crystal	symmetry	system	functional	remark	highest phonon wavenumber at q = 0 (without LO–TO splitting) [cm⁻¹]	experiment
rhombohedral TiCrC2	R-3m	ε_[0001] = -2.4%, uniaxial	DFT (PBEsol)	without LO-TO splitting	740	-
w-boron nitride	-	+2.4% biaxial strain parallel to (0001)	DFT (PBE)	without LO-TO splitting	1083	unstrained BN (hexagonal layered (h-BN), P63/mmc): highest zone-centre phonon = 1365 cm⁻¹ (powder, Raman spectroscopy)
monoclinic Sc2PCl2Br	P2/m	-	PBE+D3(BJ)	without LO-TO splitting	429	-
orthorhombic PdRuSi2	Pmc21	-	SevenNet-l3i5 (machine-learned potential)	without LO-TO splitting	389	-
Cr4C3N	Pm-3m	-	SevenNet-0 (machine-learned potential)	not the ground state; without LO-TO splitting	408	-
ScCuOS	Pmm2	-	DFT (r2SCAN)	without LO-TO splitting	465	-
cubic ordered Rb0.5K0.5Au	Fm-3m	under 4 GPa pressure	DFT (r2SCAN)	without LO-TO splitting	134	-
rock-salt lanthanum monoarsenide	Fm-3m	under 2 GPa pressure	DFT (PBEsol)	without LO-TO splitting	138	-
orthorhombic Hf3VO8	Pmm2	-	MACE-MPA-0 (machine-learned potential)	without LO-TO splitting	721	-
rhombohedral BiAlO3	R32	-	MACE-MPA-0 (machine-learned potential)	without LO-TO splitting	610	-
trigonal InAlPAs	P3m1	-	DFT (PBE)	without LO-TO splitting	362	-
monoclinic lead zirconate titanate 50/50	Cm	-	DFT (r2SCAN)	without LO-TO splitting	718	-
TiW	Cmmm	+2.4% shear strain between [010] and [100]	EAM (force field)	without LO-TO splitting	285	-
tetragonal AgCuTl2S4	I-4	-	DFT (PBEsol)	without LO-TO splitting	286	-
cubic VRuSi	F-43m	-	PET-OMat-S (machine-learned potential)	without LO-TO splitting	274	-
γ-cuprous iodide	-	under 2 GPa pressure	DFT (PBE)	without LO-TO splitting	141	CuI (F-43m) at ambient pressure: highest zone-centre phonon = 133 cm⁻¹ (single crystal, 80 K, Raman)
orthorhombic Mn2FeNi3	Pmmm	-	MEAM (force field)	doubtful: it relaxed to a cell whose proportions differ from the given one's by over 8%; without LO-TO splitting	272	-
rhombohedral ordered Sc0.5Ga0.5N	R-3m	lattice fixed to that of ScInN2	PET-MAD-S 1.6+D3(BJ) (machine-learned potential)	without LO-TO splitting	570	-
SnSiO4	I-4m2	-	MACE-MPA-0 (machine-learned potential)	without LO-TO splitting	807	-
tetragonal CoNiGe4	P4/nmm	-	MACE-MPA-0 (machine-learned potential)	without LO-TO splitting	225	-
MgCdZn2O4	Amm2	-1.2% biaxial strain in the (001) plane	DFT (PBE)	without LO-TO splitting	563	-
trigonal MoSeTe	P-3m1	+2% biaxial strain parallel to (0001)	PBE+D3(BJ)	without LO-TO splitting	317	-
trigonal Ga6As2PSb3	P31m	-	SevenNet-l3i5 (machine-learned potential)	without LO-TO splitting	319	-
tetragonal CaSrSn2O6	P4/mmm	-	rigid-ion Morse (force field)	without LO-TO splitting	783	-